Calculated properties

r²SCAN+rVV10 predicts that NaAgIn2Se4 (R-3m) (temperature: 300) has a r2SCAN Boltzmann-transport lattice thermal conductivity κ_l along the best-conducting direction at 300 K of 1.32 W/m·K, an average lattice thermal conductivity κ_L at 300 K without isotope scattering (Boltzmann transport equation, r2SCAN) of 1.09 W/m·K, a four-phonon contribution to the total scattering rate of heat-carrying phonons at 300 K (BTE, r2SCAN) of 13.9 %, a MFP below which phonons contribute 50% of κ_lat at 300 K (r²SCAN, BTE) of 3.2 nm, a phononic thermal conductivity κ_ph parallel to the crystallographic a axis at 300 K from the BTE at the r2SCAN level of 1.32 W/m·K and a κ_lat,b (300 K, BTE, r2SCAN) of 1.32 W/m·K. r²SCAN+rVV10 predicts that ordered Mg0.5Zn0.5Se (P-4m2) has a r2SCAN Boltzmann-transport lattice thermal conductivity κ_l along the best-conducting direction at 300 K of 15.90 W/m·K. r²SCAN+rVV10 gives InSbSe (Pm) a r2SCAN Boltzmann-transport lattice thermal conductivity κ_l along the best-conducting direction at 300 K of 7.03 W/m·K. r2SCAN gives Y4O4S3 (Amm2) (temperature: 300) a r2SCAN Boltzmann-transport lattice thermal conductivity κ_l along the best-conducting direction at 300 K of 9.58 W/m·K, an average lattice thermal conductivity κ_L at 300 K without isotope scattering (Boltzmann transport equation, r2SCAN) of 7.05 W/m·K, a four-phonon contribution to the total scattering rate of heat-carrying phonons at 300 K (BTE, r2SCAN) of 5.0 %, a MFP below which phonons contribute 50% of κ_lat at 300 K (r²SCAN, BTE) of 21.6 nm, a phononic thermal conductivity κ_ph parallel to the crystallographic a axis at 300 K from the BTE at the r2SCAN level of 7.67 W/m·K and a κ_lat,b (300 K, BTE, r2SCAN) of 9.58 W/m·K. r2SCAN gives Al2SiO5 (Pnnm) (temperature: 300) a r2SCAN Boltzmann-transport lattice thermal conductivity κ_l along the best-conducting direction at 300 K of 14.97 W/m·K, an average lattice thermal conductivity κ_L at 300 K without isotope scattering (Boltzmann transport equation, r2SCAN) of 11.96 W/m·K, a four-phonon contribution to the total scattering rate of heat-carrying phonons at 300 K (BTE, r2SCAN) of 5.8 %, a MFP below which phonons contribute 50% of κ_lat at 300 K (r²SCAN, BTE) of 51.5 nm, a phononic thermal conductivity κ_ph parallel to the crystallographic a axis at 300 K from the BTE at the r2SCAN level of 7.84 W/m·K and a κ_lat,b (300 K, BTE, r2SCAN) of 12.89 W/m·K. In experiments on Al2SiO5 (Pnnm), the thermal conductivity is 7.58 W/(m K) (andalusite, 293 K). r²SCAN+rVV10 predicts that molybdenite (molybdenum disulphide) (P6_3/mmc) (temperature: 300) has a r2SCAN Boltzmann-transport lattice thermal conductivity κ_l along the best-conducting direction at 300 K of 100.29 W/m·K, an average lattice thermal conductivity κ_L at 300 K without isotope scattering (Boltzmann transport equation, r2SCAN) of 81.77 W/m·K, a four-phonon contribution to the total scattering rate of heat-carrying phonons at 300 K (BTE, r2SCAN) of 1.7 %, a MFP below which phonons contribute 50% of κ_lat at 300 K (r²SCAN, BTE) of 158.0 nm, a phononic thermal conductivity κ_ph parallel to the crystallographic a axis at 300 K from the BTE at the r2SCAN level of 100.29 W/m·K and a κ_lat,b (300 K, BTE, r2SCAN) of 100.29 W/m·K. In experiments on MoS2 (P63/mmc), the thermal conductivity is 105 W/(m K) (in the basal plane, 295 K, beam-offset time-domain thermoreflectance). r²SCAN+rVV10 predicts that GeSi5 (P-3m1) has a r2SCAN Boltzmann-transport lattice thermal conductivity κ_l along the best-conducting direction at 300 K of 84.00 W/m·K. r2SCAN predicts that Ca3Hg3Sb4 (I-43d) (temperature: 300) has a r2SCAN Boltzmann-transport lattice thermal conductivity κ_l along the best-conducting direction at 300 K of 0.26 W/m·K, an average lattice thermal conductivity κ_L at 300 K without isotope scattering (Boltzmann transport equation, r2SCAN) of 0.27 W/m·K, a four-phonon contribution to the total scattering rate of heat-carrying phonons at 300 K (BTE, r2SCAN) of 23.7 %, a MFP below which phonons contribute 50% of κ_lat at 300 K (r²SCAN, BTE) of 3.2 nm, a phononic thermal conductivity κ_ph parallel to the crystallographic a axis at 300 K from the BTE at the r2SCAN level of 0.26 W/m·K and a κ_lat,b (300 K, BTE, r2SCAN) of 0.26 W/m·K. r²SCAN+rVV10 predicts that ordered BeTe0.8Se0.2 (I-4) (temperature: 300) has a r2SCAN Boltzmann-transport lattice thermal conductivity κ_l along the best-conducting direction at 300 K of 40.81 W/m·K, an average lattice thermal conductivity κ_L at 300 K without isotope scattering (Boltzmann transport equation, r2SCAN) of 59.99 W/m·K, a four-phonon contribution to the total scattering rate of heat-carrying phonons at 300 K (BTE, r2SCAN) of 6.7 %, a MFP below which phonons contribute 50% of κ_lat at 300 K (r²SCAN, BTE) of 171.1 nm, a phononic thermal conductivity κ_ph parallel to the crystallographic a axis at 300 K from the BTE at the r2SCAN level of 40.34 W/m·K and a κ_lat,b (300 K, BTE, r2SCAN) of 40.34 W/m·K. r2SCAN predicts that Ni2W(CN)8 (I4/mcm) has a r2SCAN Boltzmann-transport lattice thermal conductivity κ_l along the best-conducting direction at 300 K of 3.11 W/m·K. r2SCAN predicts that Be2SnGeP4 (I-4) (temperature: 300) has a r2SCAN Boltzmann-transport lattice thermal conductivity κ_l along the best-conducting direction at 300 K of 41.52 W/m·K, an average lattice thermal conductivity κ_L at 300 K without isotope scattering (Boltzmann transport equation, r2SCAN) of 47.15 W/m·K, a four-phonon contribution to the total scattering rate of heat-carrying phonons at 300 K (BTE, r2SCAN) of 5.2 %, a MFP below which phonons contribute 50% of κ_lat at 300 K (r²SCAN, BTE) of 420.1 nm, a phononic thermal conductivity κ_ph parallel to the crystallographic a axis at 300 K from the BTE at the r2SCAN level of 41.52 W/m·K and a κ_lat,b (300 K, BTE, r2SCAN) of 41.52 W/m·K. r2SCAN gives NaAg2Be4Al3O10 (R-3m) (temperature: 300) a r2SCAN Boltzmann-transport lattice thermal conductivity κ_l along the best-conducting direction at 300 K of 52.47 W/m·K, an average lattice thermal conductivity κ_L at 300 K without isotope scattering (Boltzmann transport equation, r2SCAN) of 40.17 W/m·K, a four-phonon contribution to the total scattering rate of heat-carrying phonons at 300 K (BTE, r2SCAN) of 7.5 %, a MFP below which phonons contribute 50% of κ_lat at 300 K (r²SCAN, BTE) of 27.5 nm, a phononic thermal conductivity κ_ph parallel to the crystallographic a axis at 300 K from the BTE at the r2SCAN level of 52.47 W/m·K and a κ_lat,b (300 K, BTE, r2SCAN) of 52.47 W/m·K. r2SCAN predicts that Cs4MgBi2 (P2_1/c) (temperature: 300) has a r2SCAN Boltzmann-transport lattice thermal conductivity κ_l along the best-conducting direction at 300 K of 0.28 W/m·K, an average lattice thermal conductivity κ_L at 300 K without isotope scattering (Boltzmann transport equation, r2SCAN) of 0.26 W/m·K, a four-phonon contribution to the total scattering rate of heat-carrying phonons at 300 K (BTE, r2SCAN) of 14.5 %, a MFP below which phonons contribute 50% of κ_lat at 300 K (r²SCAN, BTE) of 10.0 nm, a phononic thermal conductivity κ_ph parallel to the crystallographic a axis at 300 K from the BTE at the r2SCAN level of 0.24 W/m·K and a κ_lat,b (300 K, BTE, r2SCAN) of 0.28 W/m·K. r²SCAN+rVV10 gives TlSe-type thallium indium disulfide (I4/mcm) (temperature: 300) a r2SCAN Boltzmann-transport lattice thermal conductivity κ_l along the best-conducting direction at 300 K of 2.15 W/m·K, an average lattice thermal conductivity κ_L at 300 K without isotope scattering (Boltzmann transport equation, r2SCAN) of 0.99 W/m·K, a four-phonon contribution to the total scattering rate of heat-carrying phonons at 300 K (BTE, r2SCAN) of 36.7 %, a MFP below which phonons contribute 50% of κ_lat at 300 K (r²SCAN, BTE) of 5.2 nm, a phononic thermal conductivity κ_ph parallel to the crystallographic a axis at 300 K from the BTE at the r2SCAN level of 0.40 W/m·K and a κ_lat,b (300 K, BTE, r2SCAN) of 0.40 W/m·K. r²SCAN+rVV10 predicts that BaSr3Zn4Sn19 (R3m) (temperature: 300) has a r2SCAN Boltzmann-transport lattice thermal conductivity κ_l along the best-conducting direction at 300 K of 0.35 W/m·K, an average lattice thermal conductivity κ_L at 300 K without isotope scattering (Boltzmann transport equation, r2SCAN) of 0.34 W/m·K, a four-phonon contribution to the total scattering rate of heat-carrying phonons at 300 K (BTE, r2SCAN) of 31.0 %, a MFP below which phonons contribute 50% of κ_lat at 300 K (r²SCAN, BTE) of 4.4 nm, a phononic thermal conductivity κ_ph parallel to the crystallographic a axis at 300 K from the BTE at the r2SCAN level of 0.33 W/m·K and a κ_lat,b (300 K, BTE, r2SCAN) of 0.33 W/m·K. r2SCAN gives ordered CsSn0.5Si1.5As3 (C2/c) (temperature: 300) a r2SCAN Boltzmann-transport lattice thermal conductivity κ_l along the best-conducting direction at 300 K of 1.89 W/m·K, an average lattice thermal conductivity κ_L at 300 K without isotope scattering (Boltzmann transport equation, r2SCAN) of 1.39 W/m·K, a four-phonon contribution to the total scattering rate of heat-carrying phonons at 300 K (BTE, r2SCAN) of 15.4 %, a MFP below which phonons contribute 50% of κ_lat at 300 K (r²SCAN, BTE) of 13.0 nm, a phononic thermal conductivity κ_ph parallel to the crystallographic a axis at 300 K from the BTE at the r2SCAN level of 1.85 W/m·K and a κ_lat,b (300 K, BTE, r2SCAN) of 1.89 W/m·K.